{"formula": "Ba2Au3Sb3O8", "sg": "R32", "case": "at 2.5 GPa", "xc": "DFT (PBE)", "volume per atom [A^3/atom]": 16.2}
{"formula": "MgSn2SSe2", "sg": "P-3m1", "xc": "PET-OMat-S (machine-learned potential)", "volume per atom [A^3/atom]": 24.7}
{"formula": "Co1 Cu1", "sg": "P-6m2", "xc": "optB86b-vdW", "average DOS within approximately ±0.2 eV of the Fermi level [states/eV per atom]": 1.053, "mean Fermi velocity ⟨vF⟩ [10⁵ m/s]": 3.033, "spin polarization ratio near the Fermi energy [%]": -67.51, "maximum local spin moment [Bohr magnetons]": 1.591}
{"formula": "Te1 Zn1", "xc": "revPBE+D3(BJ)", "calculated Eg^dir [eV]": 1.433, "lab value": "band gap = 2.28 eV (298 K)"}
{"formula": "AgBiF4", "sg": "R-3m", "xc": "DFT-LDA", "bulk elastic modulus [GPa]": 84}
{"formula": "cubic SrF2", "sg": "Fm-3m", "case": "-1% (110) biaxial strain", "xc": "DFT-LDA", "energy relative to the unstrained structure [meV per atom]": 1.892, "mean in-plane stress (negative in compression) [GPa]": -1.447}
{"formula": "SnGeO4", "case": "sheet, +1.6% uniaxial strain along a shortest lattice vector", "xc": "PBE+D3(BJ)", "lowest ω_opt(Γ) (< 0 if imaginary) [cm⁻¹]": 114.7}
{"formula": "Rb", "sg": "Im-3m", "xc": "revPBE", "volume per atom [A^3/atom]": 76.9, "lab value": "volume = 88.70 Å³/atom (90 K, diffraction)"}
{"formula": "Ge1 Si5", "sg": "C2/m", "xc": "MACE-MPA-0 (machine-learned potential)", "volume per atom [A^3/atom]": 21.0}
{"formula": "zinc-blende SiGe", "xc": "DFT (PBE)", "heat of formation [eV atom⁻¹]": 0.03}
{"formula": "Si4 Ti1 V1", "sg": "Amm2", "case": "+2.4% (010) biaxial strain", "xc": "DFT (PBEsol)", "average DOS within approximately ±0.2 eV of the Fermi level [states/eV per atom]": 0.518, "energy relative to the unstrained structure [meV per atom]": 12.02, "mean in-plane stress (negative in compression) [GPa]": 6.005}
{"formula": "Al1 Ga2 N6 Y3", "sg": "Cm", "xc": "PBE0@PBE", "calculated Eg^dir [eV]": 3.731}
{"formula": "Al1 Ga3 In2 N6", "sg": "P31m", "xc": "PET-OMat-S (machine-learned potential)", "heat of formation [eV atom⁻¹]": -0.46}
{"formula": "Cu1 Mn1 O2", "sg": "P-1", "case": "[001] axis strained uniaxially by +1.5%", "xc": "SevenNet-0 (machine-learned potential)", "volume per atom [A^3/atom]": 12.2, "lab value": "unstrained Cu1 Mn1 O2 (C2/m): volume = 11.38 Å³/atom (diffraction)"}
{"formula": "O6 Si2 Ti1", "sg": "C2", "xc": "DFT (PBEsol)", "remark": "doubtful", "me* [m_e]": 5.67}
{"formula": "Nb3ZrCN3", "sg": "Pm", "case": "+2.4% biaxial strain in the (001) plane", "xc": "DFT (PBEsol)", "average DOS within approximately ±0.2 eV of the Fermi level [states/eV per atom]": 0.437, "energy relative to the unstrained structure [meV per atom]": 23.84, "mean in-plane stress (negative in compression) [GPa]": 14.20}